{"formula": "tetragonal TlSe", "xc": "r²SCANh", "Debye temperature θD [K]": 139, "experiment": "Debye temperature 180 K (tetragonal)"}
{"formula": "Ti2InC MAX phase", "xc": "BEEF-vdW", "remark": "without LO-TO splitting", "highest phonon wavenumber at q = 0 (without LO–TO splitting) [cm⁻¹]": 619}
{"formula": "GaV4S8", "sg": "F-43m", "xc": "vdW-DF-cx", "formation energy [eV per atom]": -1.02}
{"formula": "tetragonal Tl4CdI6", "sg": "No. 128", "case": "cell and ions relaxed in r2SCAN+rVV10", "xc": "DD-r²SCANH with spin-orbit coupling", "theoretical band gap [eV]": 2.73, "experiment": "optical gap 2.8 eV (at an unstated temperature)"}
{"formula": "tetragonal Mn15Si26", "sg": "No. 122", "xc": "rVV10", "net spin moment [μB/atom]": 0.01}
{"formula": "pyrite-type NiS2", "sg": "No. 205", "xc": "r²SCAN+D3", "cell length a [Å]": 5.653, "experiment": "a = 5.688 Å (pyrite type, annealed at 900 C and quenched, X-ray powder diffraction)"}
{"formula": "Heusler Mn2VGa", "sg": "Fm-3m", "xc": "PBE0", "mean atomic volume [Å^3/atom]": 15.0, "experiment": "volume 14.15 Å³/atom (diffraction)"}
{"formula": "1T-TiSe2", "sg": "P-3m1", "xc": "DFT-PBEsol", "theoretical band gap [eV]": 0.00, "experiment": "band gap 0.07 eV"}